Relaxed structures from a DFT study of Na on Si's site in HfSiO4 (I41/amd)

They can include metastable forms and reference structures, such as a clean host or a free molecule. Learned potentials proposed many of the starting structures, and made any amorphous part.

A periodic cell (Hf42NaO168Si41, atomic moments summing to 0.9 μB), relaxed in r2SCAN with forces of up to 0.21 eV/Å left:
252
Lattice="-13.1625 0 5.9708 -6.5812 -13.1625 0 3.2906 3.2906 14.927" pbc="T T T"
O -4.522 -8.234 0.32
Si -3.301 -4.944 0.733
O -6.791 -12.729 1.193
O -9.903 -12.723 1.839
O -3.303 -6.162 1.814
O -3.311 -3.732 1.817
Na -5.546 -10.525 2.182
Si -6.589 -4.926 2.224
Hf -3.296 -1.668 2.229
O -7.261 -12.312 2.38
O -5.386 -8.302 2.622
O -7.835 -8.188 2.635
O -1.23 -1.744 2.643
O -5.368 -1.628 2.649
O -12.007 -11.517 3.318
O -7.801 -4.932 3.313
O -5.373 -4.944 3.307
Hf -10.028 -11.522 3.692
Si -6.613 -8.247 3.698
Hf -9.876 -4.931 3.73
Hf -3.301 -4.944 3.722
Si -6.582 -1.643 3.731
O -9.889 -9.454 4.114
O -9.888 -7.012 4.129
O -3.306 -7.024 4.134
O -3.311 -2.868 4.131
O -3.286 -0.431 4.12
O -9.883 -2.855 4.152
O -6.618 -9.517 4.728
O -13.171 -9.453 4.8
O -13.168 -7.022 4.807
O -6.57 -7.045 4.795
O -6.579 -2.864 4.803
O -6.591 -0.422 4.807
O -0.094 -0.463 4.862
Hf -13.204 -11.521 5.245
Si -9.878 -8.235 5.198
Hf -13.166 -4.948 5.215
Hf -6.589 -4.948 5.201
Si -9.883 -1.642 5.236
Si -3.295 -1.649 5.207
Hf -6.374 -11.571 5.29
O -8.614 -11.523 5.429
O -11.07 -11.519 5.603
O -11.094 -4.939 5.634
O -8.661 -4.94 5.626
O -4.515 -4.944 5.619
O -2.08 -4.936 5.618
O -17.728 -11.512 5.724
O -15.265 -11.512 5.651
O -15.249 -8.244 6.298
O -11.089 -8.241 6.285
O -8.652 -8.229 6.267
O -4.513 -8.249 6.304
O -11.094 -1.65 6.324
O -2.083 -1.677 6.292
O -8.661 -1.648 6.306
O -4.513 -1.629 6.282
Si -9.775 -11.516 6.614
Si -16.46 -11.545 6.748
Hf -13.166 -8.238 6.703
Hf -6.583 -8.235 6.7
Si -9.876 -4.939 6.709
Si -3.296 -4.933 6.695
Hf -13.17 -1.712 6.728
Hf -6.589 -1.652 6.708
O -13.164 -10.311 7.117
O -6.547 -10.293 7.145
O -13.169 -6.177 7.122
O -6.595 -6.162 7.104
O -13.161 -3.756 7.119
O -6.592 -3.728 7.105
O -6.581 0.43 7.116
O 0.049 0.423 7.164
O -9.784 -10.305 7.713
O -3.198 0.439 7.712
O -16.496 -10.322 7.831
O -9.873 -6.164 7.779
O -3.295 -6.145 7.776
O -9.881 -3.727 7.794
O -3.302 -3.709 7.767
O -9.853 0.405 7.823
Si -13.143 -11.523 8.207
Si -6.531 -11.508 8.227
Hf -16.448 -8.222 8.206
Hf -9.867 -8.233 8.178
Hf -3.287 -8.209 8.227
Si -13.17 -4.966 8.204
Si -6.596 -4.944 8.183
Hf -9.872 -1.649 8.226
Hf -3.284 -1.629 8.177
O -14.379 -8.241 8.613
O -11.945 -8.246 8.605
O -7.795 -8.225 8.598
O -5.362 -8.216 8.618
O -7.791 -1.653 8.608
O -11.962 -1.608 8.627
O -5.362 -1.625 8.6
O -1.206 -1.643 8.608
O -11.895 -11.514 9.247
O -5.377 -4.937 9.25
O -14.336 -11.523 9.303
O -14.391 -4.953 9.274
O -11.953 -4.958 9.277
O -7.809 -4.94 9.268
O -1.178 1.654 9.288
O 1.262 1.662 9.309
O -18.399 -11.774 9.663
Hf -9.831 -11.508 9.652
Si -13.158 -8.236 9.691
Si -6.584 -8.218 9.688
Hf -9.88 -4.95 9.693
Hf -3.298 -4.901 9.652
Si -13.185 -1.633 9.703
Si -6.575 -1.635 9.687
Si 0.008 -1.635 9.694
Hf -16.431 -11.575 9.831
O -16.452 -9.459 10.13
O -9.865 -9.446 10.079
O -9.878 -7.02 10.096
O -3.29 -6.973 10.114
O -9.885 -2.886 10.122
O -3.297 -2.819 10.073
O -9.788 -0.472 10.149
O -3.282 -0.398 10.072
O -13.151 -9.447 10.776
O -6.586 -9.433 10.772
O -13.167 -7.016 10.764
O -6.598 -6.999 10.762
O -13.142 -2.871 10.767
O -6.585 -2.853 10.759
O -6.569 -0.423 10.773
O 0.015 -0.418 10.773
Si -16.458 -8.237 11.196
Si -9.88 -8.235 11.174
Si -3.298 -8.18 11.209
Hf -13.165 -4.937 11.179
Hf -6.595 -4.923 11.162
Si -9.858 -1.683 11.217
Si -3.29 -1.61 11.164
Hf -6.534 1.647 11.186
Hf 0.018 1.655 11.201
O -4.523 -4.844 11.529
O -2.072 -4.819 11.52
O -11.096 -4.946 11.597
O -8.668 -4.942 11.594
O -4.482 1.658 11.587
O -2.058 1.655 11.588
O -15.158 -11.524 11.662
O 2.086 1.694 11.653
O -17.568 -11.484 11.823
O -4.506 -1.605 12.245
O -2.072 -1.608 12.242
O -15.239 -8.221 12.273
O -11.097 -8.236 12.255
O -8.669 -8.23 12.259
O -4.535 -8.179 12.261
O -8.647 -1.673 12.297
O -11.083 -1.634 12.284
Si -3.292 -4.826 12.58
Hf -13.168 -8.228 12.68
Hf -6.6 -8.224 12.671
Si -9.882 -4.938 12.678
Hf -13.167 -1.661 12.682
Hf -6.575 -1.633 12.679
Hf -0.005 -1.644 12.676
Si -3.271 1.663 12.67
Si -9.73 1.656 12.803
O -13.141 -10.294 13.112
O -6.609 -10.304 13.089
O -13.158 -6.156 13.081
O -6.591 -6.141 13.079
O -13.156 -3.725 13.082
O -6.623 -3.705 13.063
O -6.557 0.436 13.111
O 0.005 0.429 13.098
O -3.257 -6.074 13.569
O -3.31 -3.646 13.696
O -9.863 -10.288 13.756
O -9.888 -6.155 13.756
O -9.882 -3.723 13.761
O -9.763 0.427 13.849
O -3.279 0.451 13.756
O -16.33 -10.28 13.855
Si -6.631 -4.913 14.145
Hf -9.89 -8.221 14.166
Hf -3.375 -8.069 14.204
Si -13.162 -4.941 14.159
Hf -9.861 -1.644 14.199
Hf -3.294 -1.609 14.171
Si -0.007 1.648 14.174
Si -6.561 1.652 14.192
O -5.445 -8.294 14.531
O -14.38 -8.209 14.593
O -11.953 -8.219 14.59
O -7.843 -8.204 14.611
O -11.934 -1.647 14.594
O -7.794 -1.643 14.601
O -5.365 -1.629 14.584
O -1.22 -1.64 14.575
O -14.383 -4.932 15.222
O -11.954 -4.934 15.249
O -7.832 -4.947 15.241
O -5.428 -4.83 15.219
O 1.203 1.637 15.263
O -7.763 1.653 15.297
O -5.345 1.656 15.267
O -1.22 1.653 15.258
Hf -3.36 -4.919 15.531
Si -13.169 -8.217 15.674
Si -6.601 -8.229 15.659
O -3.632 -6.839 15.744
Hf -9.889 -4.931 15.666
Si -6.576 -1.629 15.672
Hf -9.837 1.669 15.738
Hf -3.29 1.657 15.671
O -16.457 -9.406 16.115
O -9.905 -9.437 16.088
O -9.91 -7.001 16.091
O -9.872 -2.858 16.088
O -3.301 -2.826 16.057
O -9.872 -0.416 16.125
O -3.29 -0.4 16.089
O -13.173 -6.997 16.747
O -13.155 -2.851 16.744
O -13.167 -9.429 16.761
O -6.56 -7.027 16.763
O -6.597 -2.842 16.755
O -6.576 -0.416 16.758
Hf -13.17 -4.925 17.143
Hf -6.583 -4.911 17.139
Si -9.943 -8.22 17.157
Si -9.875 -1.646 17.176
Hf -6.573 1.658 17.181
O -11.098 -4.931 17.573
O -8.662 -4.944 17.57
O -8.653 1.688 17.621
O -4.511 1.654 17.587
O -15.24 -8.197 18.249
O -11.13 -8.221 18.258
O -11.091 -1.654 18.255
O -8.66 -1.653 18.256
Si -9.879 -4.942 18.648
Hf -13.21 -8.219 18.67
Si -9.867 1.702 18.715
O -13.188 -6.15 19.059
O -13.169 -3.717 19.065
O -6.596 2.875 19.094
O -9.872 0.437 19.748
O -9.87 2.888 19.833
Si -13.179 -4.938 20.142
O -11.948 -1.652 20.564

A periodic cell (Hf42NaO168Si41, charge +2, atomic moments summing to 0.9 μB), relaxed in r2SCAN with forces of up to 0.12 eV/Å left:
252
Lattice="-13.1625 0 5.9708 -6.5812 -13.1625 0 3.2906 3.2906 14.927" pbc="T T T"
O -4.541 -8.297 0.369
Si -3.284 -4.935 0.747
O -7.095 -10.628 1.12
O -9.854 -12.728 1.823
O -3.297 -6.157 1.825
O -3.271 -3.721 1.828
O -7.102 -11.732 2.081
Na -5.29 -10.333 2.053
Hf -3.3 -1.648 2.237
Si -6.576 -4.869 2.257
O -7.799 -8.193 2.631
O -5.393 -8.245 2.629
O -1.186 -1.607 2.61
O -5.364 -1.634 2.656
O -11.962 -11.52 3.318
O -7.76 -11.4 3.272
O -7.794 -4.913 3.323
O -5.354 -4.916 3.317
Hf -9.927 -11.517 3.695
Si -6.602 -8.213 3.742
Hf -9.868 -4.937 3.738
Hf -3.285 -4.929 3.745
Si -6.58 -1.642 3.737
O -9.874 -9.445 4.114
O -9.876 -7.016 4.139
O -3.285 -7.024 4.136
O -3.268 -2.853 4.132
O -3.277 -0.427 4.13
O -9.871 -2.858 4.157
O -13.177 -9.47 4.81
O -6.567 -9.447 4.793
O -13.164 -7.046 4.811
O -6.577 -6.998 4.807
O -6.575 -2.86 4.815
O -6.581 -0.427 4.815
O -0.052 -0.44 4.838
Hf -13.162 -11.537 5.235
Hf -6.52 -11.536 5.241
Si -9.865 -8.238 5.212
Hf -13.158 -5.001 5.203
Hf -6.577 -4.931 5.239
Si -9.876 -1.648 5.242
Si -3.278 -1.641 5.22
O -8.637 -11.51 5.545
O -15.279 -11.554 5.606
O -11.074 -11.521 5.62
O -11.092 -4.949 5.643
O -8.655 -4.94 5.637
O -4.498 -4.931 5.633
O -2.072 -4.932 5.632
O -17.813 -11.522 5.848
O -11.082 -8.253 6.291
O -15.252 -8.232 6.319
O -8.643 -8.237 6.284
O -4.501 -8.236 6.302
O -11.097 -1.663 6.325
O -8.656 -1.653 6.318
O -2.067 -1.661 6.304
O -4.499 -1.644 6.293
Si -16.433 -11.565 6.735
Si -9.826 -11.522 6.674
Hf -13.145 -8.264 6.709
Hf -6.571 -8.233 6.721
Si -9.87 -4.951 6.718
Si -3.284 -4.933 6.718
Hf -6.567 -1.659 6.721
Hf -13.153 -1.851 6.754
O -13.157 -10.326 7.126
O -6.558 -10.305 7.137
O -13.158 -6.205 7.125
O -6.571 -6.158 7.131
O -13.158 -3.798 7.139
O -6.572 -3.729 7.133
O -6.567 0.418 7.125
O 0.026 0.424 7.143
O -16.348 -10.331 7.812
O -9.819 -10.311 7.763
O -9.864 -6.171 7.79
O -3.285 -6.151 7.792
O -9.879 -3.735 7.8
O -3.287 -3.72 7.802
O -9.822 0.401 7.83
O -3.235 0.425 7.758
Si -13.106 -11.538 8.211
Hf -16.374 -8.192 8.227
Hf -9.853 -8.243 8.198
Hf -3.281 -8.223 8.199
Si -13.157 -5.022 8.228
Si -6.573 -4.945 8.215
Hf -9.839 -1.672 8.231
Hf -3.273 -1.646 8.202
Si 0.04 1.642 8.221
O -11.927 -8.256 8.615
O -14.349 -8.238 8.628
O -7.783 -8.233 8.613
O -5.35 -8.231 8.626
O -7.775 -1.665 8.627
O -1.202 -1.654 8.628
O -11.957 -1.594 8.598
O -5.346 -1.644 8.621
O -14.298 -11.544 9.313
O -11.883 -11.53 9.273
O -14.38 -4.974 9.287
O -11.939 -4.976 9.289
O -7.793 -4.943 9.291
O -5.359 -4.942 9.299
O -1.179 1.638 9.295
O 1.252 1.643 9.31
O -18.372 -11.7 9.571
Si -13.128 -8.244 9.71
Si -6.572 -8.231 9.698
Hf -9.864 -4.962 9.704
Hf -3.291 -4.928 9.704
Si -6.557 -1.654 9.708
Si 0.012 -1.654 9.711
Si -13.159 -1.623 9.708
Hf -3.243 1.638 9.681
Hf -16.321 -11.583 9.772
O -16.448 -9.457 10.104
O -9.86 -9.456 10.101
O -9.872 -7.025 10.107
O -3.268 -6.998 10.104
O -9.882 -2.887 10.118
O -3.284 -2.865 10.127
O -9.795 -0.472 10.141
O -3.272 -0.429 10.102
O -13.141 -9.461 10.785
O -6.576 -9.447 10.782
O -13.149 -7.023 10.782
O -6.585 -7.017 10.781
O -13.15 -2.871 10.75
O -6.563 -2.87 10.787
O -6.559 -0.439 10.792
O 0.022 -0.439 10.795
Si -16.45 -8.244 11.192
Si -9.881 -8.241 11.182
Si -3.271 -8.213 11.164
Hf -13.156 -4.944 11.203
Hf -6.581 -4.943 11.198
Si -9.855 -1.685 11.216
Si -3.281 -1.638 11.191
Hf -6.522 1.633 11.213
Hf 0.02 1.635 11.205
O -15.193 -11.536 11.636
O -4.51 -4.952 11.635
O -2.08 -4.956 11.645
O -11.087 -4.945 11.606
O -8.653 -4.946 11.61
O -4.477 1.648 11.604
O -2.049 1.646 11.603
O -17.637 -11.506 11.697
O 2.089 1.694 11.675
O -4.498 -8.209 12.241
O -15.232 -8.24 12.268
O -11.092 -8.238 12.268
O -8.669 -8.234 12.265
O -8.643 -1.683 12.296
O -11.082 -1.65 12.279
O -4.494 -1.627 12.278
O -2.069 -1.632 12.279
Hf -13.162 -8.234 12.691
Hf -6.624 -8.248 12.663
Si -9.873 -4.94 12.686
Si -3.3 -4.926 12.713
Hf -13.158 -1.654 12.697
Hf -6.574 -1.651 12.695
Hf 0.003 -1.66 12.695
Si -9.813 1.638 12.738
Si -3.263 1.665 12.68
O -13.151 -10.308 13.114
O -6.597 -10.322 13.092
O -13.169 -6.157 13.103
O -6.583 -6.171 13.114
O -13.163 -3.728 13.096
O -6.583 -3.726 13.1
O -6.562 0.423 13.117
O 0.014 0.41 13.115
O -16.4 -10.303 13.801
O -9.857 -10.289 13.765
O -9.877 -6.156 13.765
O -9.876 -3.727 13.77
O -3.297 -3.692 13.783
O -9.825 0.418 13.805
O -3.27 0.453 13.765
O -3.321 -6.122 13.852
Hf -3.361 -8.19 14.039
Hf -9.882 -8.22 14.172
Si -13.17 -4.94 14.183
Si -6.603 -4.941 14.175
Hf -9.863 -1.655 14.194
Hf -3.286 -1.583 14.158
Si -6.571 1.641 14.198
Si 0.011 1.635 14.182
O -5.41 -8.343 14.508
O -14.377 -8.228 14.592
O -11.944 -8.229 14.595
O -7.819 -8.235 14.585
O -11.934 -1.655 14.605
O -7.788 -1.648 14.604
O -5.35 -1.642 14.604
O -1.216 -1.644 14.603
O -14.382 -4.935 15.273
O -11.956 -4.939 15.265
O -7.809 -4.935 15.262
O -5.38 -4.915 15.257
O -7.781 1.638 15.294
O -5.353 1.648 15.274
O 1.238 1.633 15.263
O -1.199 1.651 15.271
Si -6.589 -8.241 15.642
Si -13.163 -8.229 15.669
Hf -9.89 -4.937 15.663
Hf -3.356 -4.748 15.676
Si -6.573 -1.642 15.681
Hf -9.85 1.648 15.715
Hf -3.287 1.675 15.67
O -16.428 -9.44 16.09
O -9.875 -9.436 16.086
O -9.883 -7.004 16.086
O -9.869 -2.866 16.09
O -3.287 -2.796 16.09
O -9.863 -0.422 16.122
O -3.282 -0.388 16.086
O -6.596 -7.015 16.715
O -13.161 -9.438 16.765
O -13.164 -7.019 16.76
O -13.162 -2.869 16.77
O -6.572 -2.862 16.759
O -6.579 -0.429 16.767
Si -9.884 -8.22 17.157
Hf -13.177 -4.939 17.173
Hf -6.613 -4.935 17.16
Si -9.868 -1.655 17.174
Hf -6.579 1.64 17.184
O -11.11 -4.952 17.586
O -8.672 -4.951 17.576
O -8.651 1.695 17.647
O -4.51 1.659 17.591
O -11.093 -8.23 18.242
O -15.244 -8.211 18.264
O -11.08 -1.674 18.26
O -8.654 -1.668 18.258
Hf -13.138 -8.236 18.637
Si -9.888 -4.966 18.654
Si -9.864 1.677 18.732
O -13.189 -6.19 19.101
O -13.191 -3.744 19.1
O -6.605 2.876 19.106
O -9.863 0.412 19.766
O -9.87 2.866 19.902
Si -13.191 -4.967 20.173
O -11.935 -1.662 20.572

A periodic cell (Hf16NaO64Si15, charge -2, atomic moments summing to 0.9 μB), relaxed in r2SCAN with forces of up to 0.41 eV/Å left:
96
Lattice="6.5812 -6.5812 5.9708 6.5812 6.5812 5.9708 -6.5812 -6.5812 5.9708" pbc="T T T"
O -1.22 -1.618 2.657
O 1.221 -1.619 2.657
Si 0.001 -1.629 3.723
Hf 3.259 1.643 3.8
O 3.291 -2.86 4.152
O 3.322 -0.438 4.151
O 0.001 -2.869 4.787
O -0.001 -0.461 4.849
Hf -0.001 -4.937 5.224
Si 3.294 -1.644 5.225
O -4.476 -4.939 5.603
O 4.477 -4.937 5.602
O -2.068 -4.936 5.664
O 2.068 -4.937 5.662
O 4.532 1.645 5.67
O 2.091 1.649 5.807
O 2.078 -1.648 6.297
O 4.5 -1.617 6.301
Si -3.309 -4.938 6.728
Si 3.307 -4.937 6.725
Hf 6.583 -1.659 6.651
Hf 0 -1.643 6.695
Hf 6.583 4.954 6.653
O 6.577 -6.292 6.805
O 6.584 -3.576 6.798
Si 3.347 1.645 6.783
O -0.002 -6.149 7.108
O -0.002 -3.725 7.109
O 6.582 0.436 7.147
O 6.582 2.856 7.148
O -3.316 -6.159 7.792
O 3.317 -6.155 7.795
O -3.32 -3.717 7.794
O 3.318 -3.719 7.795
O 3.36 0.418 7.843
O 3.362 2.87 7.845
Hf -3.307 -8.21 8.21
Hf 3.308 -8.212 8.212
Si -0.007 -4.937 8.198
Na 6.565 -4.926 8.212
Hf 3.307 -1.662 8.21
Si 6.583 1.646 8.221
O -1.225 -8.16 8.578
O 1.226 -8.159 8.579
O -1.226 -1.712 8.58
O 1.226 -1.714 8.579
O 5.361 -1.676 8.627
O 7.801 -1.672 8.626
O -1.215 -4.937 9.274
O 1.204 -4.937 9.271
O 5.371 1.644 9.311
O 7.795 1.644 9.311
Si 0 -8.176 9.64
O 5.216 -4.941 9.63
O 7.932 -4.95 9.615
Si 0.001 -1.697 9.641
Si 6.582 -1.664 9.693
Hf 3.289 1.645 9.729
Hf 9.876 1.645 9.721
Hf 3.29 -4.937 9.766
O 3.292 -9.44 10.125
O 3.261 -7.016 10.121
O 3.259 -2.857 10.12
O 9.9 -2.854 10.12
O 3.293 -0.434 10.123
O 9.872 -0.433 10.123
O -0.002 -9.434 10.617
O 0.002 -0.44 10.62
O 0 -6.988 10.751
O 0 -2.885 10.751
O 6.584 -2.835 10.816
O 6.582 -0.425 10.759
Hf 0.002 -11.518 11.202
Si 3.288 -8.223 11.196
Hf -0.001 -4.936 11.197
Hf 6.599 -4.939 11.192
Si 3.288 -1.65 11.195
Si 9.875 -1.649 11.195
O 2.054 -4.936 11.637
O 4.504 -4.937 11.771
O 2.081 -8.195 12.269
O 4.505 -8.228 12.267
O 2.082 -1.676 12.27
O 11.081 -1.676 12.271
O 4.505 -1.648 12.266
O 8.66 -1.645 12.268
Si 3.243 -4.937 12.747
Hf 6.581 -1.65 12.666
O 6.587 -6.175 13.131
O 6.585 -3.698 13.132
O 3.227 -6.163 13.809
O 3.227 -3.711 13.808
Hf 3.273 -8.244 14.178
Si 6.584 -4.937 14.181
O 5.345 -4.938 15.23
O 7.822 -4.936 15.231

A periodic cell (Hf42NaO168Si41, charge +2, atomic moments summing to 0.9 μB), relaxed in r2SCAN with forces of up to 0.19 eV/Å left:
252
Lattice="-13.1625 0 5.9708 -6.5812 -13.1625 0 3.2906 3.2906 14.927" pbc="T T T"
O -4.538 -8.251 0.35
Si -3.303 -4.918 0.742
O -6.475 -12.679 1.233
O -3.308 -6.138 1.823
O -3.298 -3.71 1.83
O -9.841 -12.7 1.873
Na -5.375 -10.331 2.061
Hf -3.301 -1.65 2.246
Si -6.592 -4.858 2.252
O -6.8 -12.033 2.453
O -7.817 -8.184 2.623
O -5.394 -8.231 2.632
O -5.37 -1.61 2.66
O -1.218 -1.635 2.66
O -12.014 -11.499 3.314
O -7.807 -4.908 3.326
O -5.373 -4.915 3.322
O -5.63 -11.898 3.402
Hf -10.061 -11.51 3.699
Si -6.618 -8.241 3.723
Hf -9.888 -4.922 3.735
Hf -3.298 -4.926 3.741
Si -6.591 -1.628 3.737
O -9.881 -9.452 4.122
O -9.881 -7.013 4.131
O -3.3 -7.03 4.128
O -3.296 -2.849 4.139
O -3.298 -0.41 4.147
O -9.886 -2.849 4.155
O -6.62 -9.555 4.691
O -13.182 -9.446 4.809
O -13.171 -7.014 4.813
O -6.593 -7.048 4.819
O -6.588 -2.852 4.81
O -6.59 -0.412 4.815
O -0.106 -0.465 4.89
Hf -13.201 -11.515 5.241
Si -9.874 -8.232 5.207
Hf -13.172 -4.941 5.22
Hf -6.595 -4.931 5.221
Si -9.888 -1.638 5.239
Si -3.299 -1.638 5.226
Hf -6.525 -11.579 5.361
O -8.639 -11.52 5.472
O -15.245 -11.535 5.631
O -11.089 -11.508 5.616
O -11.1 -4.94 5.639
O -8.666 -4.943 5.634
O -4.518 -4.94 5.629
O -2.09 -4.938 5.63
O -17.702 -11.467 5.703
O -4.534 -8.251 6.279
O -15.259 -8.223 6.312
O -11.088 -8.237 6.289
O -8.647 -8.24 6.276
O -11.094 -1.651 6.338
O -2.091 -1.671 6.313
O -8.665 -1.641 6.311
O -4.52 -1.637 6.296
Si -9.819 -11.517 6.648
Si -16.432 -11.55 6.716
Hf -13.157 -8.224 6.704
Hf -6.59 -8.209 6.726
Si -9.881 -4.948 6.715
Si -3.303 -4.939 6.713
Hf -6.588 -1.649 6.717
Hf -13.164 -1.7 6.769
O -13.168 -10.302 7.126
O -6.551 -10.31 7.134
O -13.174 -6.165 7.128
O -6.591 -6.153 7.123
O -13.172 -3.736 7.144
O -6.594 -3.723 7.118
O -6.577 0.434 7.126
O 0.03 0.435 7.171
O -9.802 -10.305 7.734
O -3.223 0.434 7.732
O -16.413 -10.333 7.82
O -9.875 -6.169 7.787
O -3.306 -6.159 7.784
O -9.882 -3.735 7.799
O -3.306 -3.722 7.792
O -9.853 0.422 7.823
Si -13.112 -11.517 8.201
Hf -16.409 -8.168 8.206
Hf -9.87 -8.233 8.194
Hf -3.296 -8.226 8.198
Si -13.173 -4.96 8.218
Si -6.594 -4.934 8.204
Hf -9.875 -1.679 8.221
Hf -3.295 -1.643 8.198
Si -6.551 -11.504 8.251
O -14.374 -8.233 8.621
O -11.944 -8.241 8.608
O -7.794 -8.225 8.608
O -5.371 -8.219 8.615
O -7.8 -1.643 8.62
O -5.369 -1.631 8.612
O -1.217 -1.645 8.624
O -11.955 -1.649 8.663
O -14.323 -11.528 9.299
O -11.898 -11.512 9.268
O -14.394 -4.953 9.288
O -11.955 -4.957 9.29
O -7.81 -4.937 9.284
O -5.378 -4.934 9.28
O -1.195 1.659 9.3
O 1.24 1.663 9.321
Hf -16.299 -11.577 9.713
Hf -9.835 -11.513 9.679
Si -13.15 -8.237 9.699
Si -6.584 -8.219 9.702
Hf -9.883 -4.952 9.704
Hf -3.307 -4.922 9.687
Si -13.181 -1.645 9.735
Si -6.581 -1.637 9.698
Si -0.002 -1.639 9.71
O -16.494 -9.476 10.091
O -9.867 -9.446 10.094
O -9.877 -7.019 10.106
O -3.298 -6.996 10.114
O -9.878 -2.874 10.117
O -3.3 -2.844 10.106
O -9.848 -0.445 10.124
O -3.29 -0.412 10.09
O -13.158 -9.458 10.77
O -6.588 -9.436 10.782
O -13.166 -7.022 10.777
O -6.591 -7.004 10.78
O -13.173 -2.882 10.788
O -6.585 -2.852 10.774
O -6.578 -0.418 10.777
O 0.005 -0.419 10.787
Si -16.474 -8.254 11.179
Si -9.879 -8.233 11.186
Si -3.302 -8.218 11.181
Hf -13.17 -4.95 11.195
Hf -6.602 -4.927 11.183
Si -9.878 -1.666 11.204
Si -3.296 -1.623 11.181
Hf -6.524 1.645 11.216
Hf 0.014 1.653 11.223
O -17.627 -11.536 11.551
O -15.207 -11.526 11.601
O -11.101 -4.939 11.605
O -8.671 -4.942 11.604
O -4.528 -4.895 11.592
O -2.087 -4.895 11.593
O -4.484 1.661 11.603
O -2.061 1.658 11.602
O 2.082 1.684 11.653
O -15.254 -8.247 12.253
O -11.098 -8.233 12.265
O -8.668 -8.224 12.275
O -4.519 -8.235 12.262
O -11.105 -1.644 12.269
O -8.663 -1.648 12.28
O -4.511 -1.612 12.266
O -2.084 -1.614 12.269
Hf -13.173 -8.23 12.68
Hf -6.603 -8.227 12.682
Si -9.887 -4.931 12.685
Si -3.308 -4.884 12.654
Hf -13.179 -1.686 12.71
Hf -6.59 -1.638 12.682
Hf -0.008 -1.64 12.69
Si -9.848 1.641 12.682
Si -3.271 1.677 12.683
O -13.158 -10.3 13.099
O -6.604 -10.301 13.1
O -13.178 -6.162 13.097
O -6.579 -6.148 13.111
O -13.174 -3.736 13.101
O -6.634 -3.706 13.077
O -6.571 0.438 13.104
O 0.003 0.433 13.119
O -16.461 -10.301 13.747
O -3.279 -6.145 13.685
O -9.864 -10.276 13.767
O -9.89 -6.144 13.766
O -9.886 -3.713 13.765
O -3.311 -3.678 13.751
O -9.878 0.43 13.758
O -3.283 0.466 13.767
Hf -3.336 -8.214 14.142
Hf -9.886 -8.206 14.173
Si -13.18 -4.95 14.181
Si -6.626 -4.91 14.164
Hf -9.877 -1.64 14.184
Hf -3.301 -1.573 14.162
Si -6.581 1.653 14.188
Si 0.001 1.657 14.192
O -5.397 -8.327 14.552
O -14.391 -8.228 14.581
O -11.96 -8.22 14.591
O -7.816 -8.206 14.626
O -11.949 -1.651 14.6
O -7.804 -1.627 14.593
O -5.37 -1.627 14.592
O -1.232 -1.624 14.596
O -5.415 -4.807 15.238
O -14.396 -4.938 15.256
O -11.966 -4.936 15.262
O -7.826 -4.946 15.262
O -7.802 1.653 15.264
O -5.367 1.664 15.267
O -1.212 1.676 15.278
O 1.216 1.663 15.279
Hf -3.367 -4.747 15.626
Si -13.18 -8.221 15.668
Si -6.567 -8.227 15.666
O -3.649 -6.805 15.695
Hf -9.899 -4.918 15.669
Si -6.589 -1.621 15.672
Hf -9.86 1.655 15.695
Hf -3.299 1.686 15.675
O -16.454 -9.432 16.071
O -9.901 -9.42 16.088
O -9.912 -6.986 16.089
O -9.877 -2.85 16.089
O -3.303 -2.766 16.083
O -9.879 -0.413 16.096
O -3.297 -0.363 16.095
O -13.18 -9.432 16.758
O -13.19 -7.005 16.751
O -6.518 -7.018 16.768
O -13.172 -2.854 16.762
O -6.603 -2.834 16.759
O -6.586 -0.408 16.757
Hf -6.609 -4.899 17.148
Si -9.949 -8.203 17.15
Hf -13.178 -4.926 17.163
Si -9.882 -1.634 17.17
Hf -6.587 1.658 17.179
O -11.108 -4.922 17.582
O -8.67 -4.942 17.579
O -8.659 1.678 17.609
O -4.52 1.674 17.591
O -15.259 -8.236 18.25
O -11.132 -8.214 18.251
O -11.096 -1.642 18.253
O -8.668 -1.636 18.253
Hf -13.197 -8.217 18.649
Si -9.89 -4.935 18.656
Si -9.865 1.668 18.704
O -13.183 -6.152 19.075
O -13.194 -3.715 19.086
O -6.612 2.881 19.099
O -9.869 0.434 19.766
O -9.858 2.864 19.832
Si -13.193 -4.938 20.157
O -11.954 -1.642 20.569
